How well do first-principles methods describe Ca6MnN5 (P63/mcm)?

### Lattice constant a
| source | value | notes |
|---|---|---|
| DFT-PBEsol | 6.155 Å | calculated |
| lab | 6.227 Å | powder X-ray diffraction |

### Lattice constant c
| source | value | notes |
|---|---|---|
| DFT-PBEsol | 12.2 Å | calculated |
| lab | 12.312 Å | powder X-ray diffraction |